Q: What does optB88-vdW give for CdCuOS [P4/nmm] (biaxial ε$_{∥}$ = -1.5%, (100) plane)?
A: The average volume per atom is 16.2 Å³/atom.

Q: What does HSE give for Ir$_{5}$Al$_{4}$Ge [P4/mmm] (+1% [110] uniaxial strain)?
A: The average volume per atom is 13.6 Å³/atom.

Q: What does OFR2 give for TiCo$_{2}$Al$_{3}$ [P4/mmm]?
A: The average volume per atom is 12.7 Å³/atom.

Q: What does r²SCAN give for RbNaAsH [P3m1]?
A: The average volume per atom is 26.6 Å³/atom.

Q: What does TM give for scheelite strontium tungstate?
A: The average volume per atom is 14.6 Å³/atom.

Task: estimate the r²SCAN result for platinum [P6$_{3}$/mmc].
Answer: average volume per atom 15.3 Å³/atom
Measurements on Pt (Fm-3m) find a volume of 15.09 Å³/atom (diffraction).

Task: estimate the SevenNet-0 (machine-learned potential) result for CdLaLuSiO$_{6}$ [R3].
Answer: average volume per atom 12.3 Å³/atom

Q: What does GGA-PBEsol give for CrB4 [Immm]?
A: The average volume per atom is 7.3 Å³/atom.
Experimentally, it has a volume of 7.45 Å³/atom (diffraction).

Task: estimate the TM result for strontium peroxide [Cmcm] (remark: doubtful: it relaxed to a cell whose proportions differ from the given one's by over 8%).
Answer: average volume per atom 17.1 Å³/atom
Experimentally, SrO2 (I4/mmm) has a volume of 13.76 Å³/atom (diffraction).

Q: What does HSE give for Zr$_{2}$O [P-3m1]?
A: The average volume per atom is 15.9 Å³/atom.

Q: What does PET-MAD-S 1.6 (machine-learned potential) give for PdAg [Fddd]?
A: The average volume per atom is 16.0 Å³/atom.

Q: What does HSE give for Ir3WO8 [Immm]?
A: The average volume per atom is 10.8 Å³/atom.